rVV10 run on GeSb2S2Te2 (space group R3m) (remark: without LO-TO splitting) finished: highest phonon wavenumber at q = 0 (without LO–TO splitting) = 224 cm⁻¹
CHGNet 0.3.0 (machine-learned potential) run on Mn2Y2O3S3 (space group P-4m2) (remark: without LO-TO splitting) finished: highest phonon wavenumber at q = 0 (without LO–TO splitting) = 592 cm⁻¹
PET-MAD-S 1.6 (machine-learned potential) run on Zr2N2O (space group I4/mmm), P = 3 GPa (remark: without LO-TO splitting) finished: highest phonon wavenumber at q = 0 (without LO–TO splitting) = 760 cm⁻¹
r2SCAN run on NiSi3P4 (space group I-42m) (remark: without LO-TO splitting) finished: highest phonon wavenumber at q = 0 (without LO–TO splitting) = 508 cm⁻¹
r2SCAN run on SrTl (space group Pm-3m) (remark: without LO-TO splitting) finished: highest phonon wavenumber at q = 0 (without LO–TO splitting) = 91 cm⁻¹
PBE run on Sr2PdO3 (space group Immm) (remark: without LO-TO splitting) finished: highest phonon wavenumber at q = 0 (without LO–TO splitting) = 595 cm⁻¹
PET-OMat-S (machine-learned potential) run on dhcp Al (remark: without LO-TO splitting) finished: highest phonon wavenumber at q = 0 (without LO–TO splitting) = 302 cm⁻¹
PET-OMat-S (machine-learned potential) run on AlBSb2, sheet (remark: without LO-TO splitting) finished: highest phonon wavenumber at q = 0 (without LO–TO splitting) = 643 cm⁻¹
vdW-DF-cx run on Cu2AsF (space group P-4m2) (remark: without LO-TO splitting) finished: highest phonon wavenumber at q = 0 (without LO–TO splitting) = 291 cm⁻¹
CHGNet 0.3.0 (machine-learned potential) run on FeMnTi2 (space group P4/mmm), under biaxial strain of +2.25% in the (001) plane (remark: without LO-TO splitting) finished: highest phonon wavenumber at q = 0 (without LO–TO splitting) = 253 cm⁻¹
PET-OMAD-S (machine-learned potential) run on Sn2CS (space group P63/mmc) (remark: without LO-TO splitting) finished: highest phonon wavenumber at q = 0 (without LO–TO splitting) = 289 cm⁻¹
PBEsol run on ordered W0.5Mo0.5 (space group Cmmm), under biaxial strain of -1.5% in the (001) plane (remark: without LO-TO splitting) finished: highest phonon wavenumber at q = 0 (without LO–TO splitting) = 251 cm⁻¹
Stillinger-Weber (force field) run on zinc-blende HgSe (space group F-43m), +1.2% biaxial strain in the (111) plane (remark: without LO-TO splitting) finished: highest phonon wavenumber at q = 0 (without LO–TO splitting) = 214 cm⁻¹; vs lab value: unstrained HgSe (F-43m): highest zone-centre phonon = 133 cm⁻¹ (90 K, Raman scattering)
PBEsol run on ordered Hg0.5Cd0.5Se (space group P3m1), +1.5% [1-100]/[0001] shear strain (remark: without LO-TO splitting) finished: highest phonon wavenumber at q = 0 (without LO–TO splitting) = 181 cm⁻¹
PBEsol run on ZrS2 (space group Pca21), uniaxially strained by -1.5% along [100] (remark: without LO-TO splitting) finished: highest phonon wavenumber at q = 0 (without LO–TO splitting) = 383 cm⁻¹; vs lab value: unstrained ZrS2 (P-3m1): highest zone-centre phonon = 335 cm⁻¹ (Raman at room temperature)
PBE+D3(BJ) run on Janus SnSSe (space group P3m1), P = 3 GPa (remark: without LO-TO splitting) finished: highest phonon wavenumber at q = 0 (without LO–TO splitting) = 312 cm⁻¹
PBE run on TiSrO3 (space group P4mm) (remark: without LO-TO splitting) finished: highest phonon wavenumber at q = 0 (without LO–TO splitting) = 544 cm⁻¹; vs lab value: TiSrO3 (cubic perovskite, Pm-3m): highest zone-centre phonon = 546 cm⁻¹ (earlier experimental reports)
CHGNet 0.3.0 (machine-learned potential) run on δ-WN, under biaxial strain of +2% in the (0001) plane (remark: without LO-TO splitting) finished: highest phonon wavenumber at q = 0 (without LO–TO splitting) = 342 cm⁻¹
PBE run on 4H-SiC, under biaxial strain of -1.6% in the (0001) plane (remark: without LO-TO splitting) finished: highest phonon wavenumber at q = 0 (without LO–TO splitting) = 911 cm⁻¹; vs lab value: unstrained SiC (3-layer polytype, F-43m): highest zone-centre phonon = 795 cm⁻¹ (Raman)
PET-MAD-S 1.6 (machine-learned potential) run on GeSb2Te4 (space group I-4m2) (remark: without LO-TO splitting) finished: highest phonon wavenumber at q = 0 (without LO–TO splitting) = 119 cm⁻¹; vs lab value: GeSb2Te4 (alloy, R-3m): highest zone-centre phonon = 172.5 cm⁻¹ (film, Raman scattering at 633 nm)
PBEsol run on ReMoS4, nanosheet, uniaxial strain ε_xx = +1%, x ∥ shortest lattice vector (remark: without LO-TO splitting) finished: highest phonon wavenumber at q = 0 (without LO–TO splitting) = 412 cm⁻¹
PBEsol run on SnSi3Ge4 (space group P-43m) (remark: without LO-TO splitting) finished: highest phonon wavenumber at q = 0 (without LO–TO splitting) = 386 cm⁻¹
PBEsol run on ordered Mg0.25Cd0.5Zn0.25S (space group Pm), under biaxial strain of +1.2% in the (001) plane (remark: without LO-TO splitting) finished: highest phonon wavenumber at q = 0 (without LO–TO splitting) = 327 cm⁻¹
PBE run on GaLa3 (space group Pm-3m) (remark: without LO-TO splitting) finished: highest phonon wavenumber at q = 0 (without LO–TO splitting) = 101 cm⁻¹
GFN1-xTB (tight binding) run on zinc-blende Si0.5Ge0.5, under biaxial strain of +1.6% in the (110) plane (remark: without LO-TO splitting) finished: highest phonon wavenumber at q = 0 (without LO–TO splitting) = 325 cm⁻¹; vs lab value: Si0.5Ge0.5 (diamond-type random alloy, Fd-3m): highest zone-centre phonon = 490 cm⁻¹ (film, 300 K, Raman scattering)
SevenNet-l3i5 (machine-learned potential) run on TiGeC2 (space group P3m1) (remark: without LO-TO splitting) finished: highest phonon wavenumber at q = 0 (without LO–TO splitting) = 646 cm⁻¹
PET-OMat-S (machine-learned potential) run on EuIn2Si2 (space group P4mm) (remark: without LO-TO splitting) finished: highest phonon wavenumber at q = 0 (without LO–TO splitting) = 291 cm⁻¹
PET-OMat-S (machine-learned potential) run on ordered Ta0.25Nb0.75As0.5P0.5 (space group Cm), uniaxially strained by -1.6% along [010] (remark: without LO-TO splitting) finished: highest phonon wavenumber at q = 0 (without LO–TO splitting) = 391 cm⁻¹
MACE-MPA-0 (machine-learned potential) run on H2ZrTeO6 (space group R-3) (remark: without LO-TO splitting) finished: highest phonon wavenumber at q = 0 (without LO–TO splitting) = 1249 cm⁻¹
LDA run on ordered In0.75Ga0.25H3 (space group R-3m) (remark: without LO-TO splitting) finished: highest phonon wavenumber at q = 0 (without LO–TO splitting) = 1675 cm⁻¹
SevenNet-l3i5 (machine-learned potential) run on PdAg2Sn (space group Fm-3m) (remark: without LO-TO splitting) finished: highest phonon wavenumber at q = 0 (without LO–TO splitting) = 134 cm⁻¹
PET-OMat-S+D3(BJ) (machine-learned potential) run on BiSb3Se2Te4 (space group R3m) (remark: without LO-TO splitting) finished: highest phonon wavenumber at q = 0 (without LO–TO splitting) = 175 cm⁻¹